Ti2NbAl3 [P-6m2, hexagonal] / GGA-PBEsol / formation energy -0.23 eV/atom
Rb2NaLiBr4 [P4mm] / GGA-PBEsol / volume 33.2 Å³/atom
SrPbSe2 [P4/mmm, tetragonal] / LAK / mean electron effective mass 0.19 m_e
MgCd3Ge8 [R-3m] / HSE06 hybrid DFT / volume 22.3 Å³/atom
RuTaCN [Amm2, orthorhombic] / r²SCAN+SOC / density of states within about 0.2 eV of the Fermi level 0.480 states/eV per atom
MgLa [P4/nmm] / HSE06 hybrid DFT (remark: doubtful) / mean Fermi velocity 4.309 10⁵ m/s
TiAuAl [P-6m2, hexagonal] / HSE06 hybrid DFT (remark: without LO-TO splitting) / highest zone-center phonon frequency 333 cm-1
Hf2N2Se [P6_3/mmc, hexagonal], -0.75% biaxial strain in the (0001) plane / r2SCAN meta-GGA (remark: without LO-TO splitting) / highest zone-center phonon frequency 639 cm-1
Bi2GeO5 [Cmc2_1, orthorhombic] / r²SCAN+D3(BJ) / mean electronic relative permittivity 4.835 / long-wavelength refractive index (mean over directions) 2.199
Cs3Ag2I [P4/mmm] / SCAN0 / calculated band gap 1.34 eV
CaScTaAu2 [I-4m2] / PET-MAD-S 1.6 (machine-learned potential) / lowest optical phonon at the zone centre (negative if imaginary) 78.48 cm⁻¹
cubic double perovskite strontium aluminum tantalate, +3% biaxial strain in the (110) plane / optB88-vdW / volume 12.5 Å³/atom
Hf4Sn2Bi3Sb3 [Fmm2] / DFT-LDA / calculated band gap 0.00 eV
rhombohedral lanthanum gallate, at 10 GPa / r2SCAN meta-GGA / lattice constant a 5.455 Å / lattice constant c 13.13 Å / density 7.557 g/cm³ / mean distance to the nearest neighbour 2.036 Å / shortest distance from O to its first shell of neighbours 1.945 Å / longest distance from O to its first shell of neighbours 1.945 Å; vs experiment: LaGaO3 (R-3c) at ambient pressure: a = 5.543, c = 13.433 Å (diffraction); LaGaO3 (perovskite, Pnma) at ambient pressure: density = 7.208 g/cm³ (from unit-cell volume)
Y2Cu2Sn [Cmmm, orthorhombic] / r2SCAN meta-GGA (remark: without LO-TO splitting) / highest zone-center phonon frequency 198 cm-1
La6Zr3O2 [I4/mmm, tetragonal] / r²SCAN+rVV10 / density of states within about 0.4 eV of the Fermi level 1.155 states/eV per atom
Hg3Zn2Te5 [I-4m2, tetragonal] / PET-OMAD-S+D3(BJ) (machine-learned potential) / shear modulus (Hill average) 14.41 GPa / Young's modulus (Hill average) 39.41 GPa / elastic constant C11 73.20 GPa / elastic constant C12 31.04 GPa / elastic constant C13 44.30 GPa / elastic constant C33 60.72 GPa
Hf2TaCN2 [I4/mmm, tetragonal] / r2SCAN meta-GGA / resistivity times mean free path, ρλ (along c) 28.03 10⁻¹⁶ Ω m²
AgSn2Sb [R3m, rhombohedral] / r2SCAN meta-GGA / volume 26.9 Å³/atom
Sn2WMoSe8 [P3m1, trigonal], on the lattice of Sn2WMoS8 / rVV10 (remark: without LO-TO splitting) / highest zone-center phonon frequency 321 cm-1
SnMo3S2Se6 [P3m1, trigonal] / HSE06+D3(BJ) / formation energy -0.57 eV/atom
Pb4SnS4Se [R-3m, rhombohedral] / vdW-DF-cx / formation energy -0.62 eV/atom
zinc-blende ZnS [F-43m, cubic], +1.6% biaxial strain in the (110) plane, other dimensions held / PET-MAD-S 1.6 (machine-learned potential) (remark: without LO-TO splitting) / highest zone-center phonon frequency 264 cm-1; vs experiment: unstrained ZnS (F-43m): highest zone-centre phonon = 277 cm⁻¹ (Raman scattering at room temperature)
Cu2InAlO4 [C2/m, monoclinic] / PET-OMAD-S (machine-learned potential) / shear modulus (Hill average) 54.23 GPa / Young's modulus (Hill average) 145.4 GPa / Poisson's ratio (Hill average) 0.341 / longitudinal speed of sound in a polycrystal 6.186 km/s / transverse speed of sound in a polycrystal 3.039 km/s / elastic Debye temperature 446.7 K